With SevenNet-0 (machine-learned potential), we obtain for rock-salt CdS (at 2.5 GPa) a volume of 20.2 Å³ per atom. Experiment gives CdS (F-43m) at ambient pressure a volume of 24.81 Å³/atom (diffraction).
Calculations on SnAu₂SbBi₂ (space group Cm, #8) (at 2 GPa) with GGA-PBEsol yield a volume of 26.1 Å³ per atom.
Calculations on Cs6OSe2 (space group P-3m1) (at 1 GPa) with HSE yield a volume of 37.1 Å³ per atom.
Calculations on RuScRb₂O₆ (space group Fm-3m, #225) with GGA-PBEsol yield a formation energy of -1.81 eV per atom.